Simulation summary

Formula, Space group, Theory, Remark, Formation energy [eV per atom], experiment
CuInGe, F-43m, optB88-vdW, -, 0.27, -
HgFe2Y3, P4/mmm, DFT-LDA, not the ground state; doubtful: it includes the strain energy of another functional's geometry, -0.11, -
CuTi, Pmma, optB86b-vdW, doubtful: it includes the strain energy of another functional's geometry, -0.07, "CuTi (P4/nmm): formation enthalpy -22.2 kJ/mol (powder, calorimetry)"
TiLa2SnO6, P2_1/c, hybrid DFT (HSE06), -, -2.87, -
Sr2NF, Fd-3m, hybrid DFT (HSE06), -, -1.88, -
Cu2HfAs2, P-3m1, DFT (PBEsol), -, -0.42, -
AlGa2NSb2, P3m1, DFT (r2SCAN), -, 0.13, -
Au2BaO2, I4_1/amd, DFT (r2SCAN), -, -1.27, -
In3VZr2, R-3m, PET-OMat-S (machine-learned potential), -, -0.05, -
AlCoIrTi, F-43m, TPSS, doubtful: it includes the strain energy of another functional's geometry, -0.83, -
BTeF, P3m1, rev-vdW-DF2, -, -1.03, -
Pb3Ge2Sn, P3m1, DFT-LDA, doubtful: it relaxed to a cell whose proportions differ from the given one's by over 8%, 0.27, -